[SevenNet-0 (machine-learned potential)] Co3Cu2Ni (C2/m): ΔEf = 0.08 eV atom⁻¹
[TPSS] CdAlInS2Te2 (C2) (remark: doubtful: it includes the strain energy of another functional's geometry): ΔEf = -0.58 eV atom⁻¹
[PET-OMAD-S (machine-learned potential)] Pd4Cd3 (R-3): ΔEf = -0.37 eV atom⁻¹
[SevenNet-0 (machine-learned potential)] Au2HgSSiTe3 (Cm): ΔEf = -0.17 eV atom⁻¹
[r2SCAN+rVV10] Au6CdPt (I4/mmm) (remark: doubtful: it includes the strain energy of another functional's geometry): ΔEf = -0.09 eV atom⁻¹
[DFT-PBEsol] MoN2V (Pmm2): ΔEf = -1.00 eV atom⁻¹
[rSCAN] Co2MnSn (Fm-3m): ΔEf = -0.18 eV atom⁻¹; vs experiment: formation enthalpy = -62.5 kJ/mol (give or take 0.029, at 298 K, by direct synthesis calorimetry)
[DFT-r2SCAN] MgCu2TiO4 (I-4): ΔEf = -2.07 eV atom⁻¹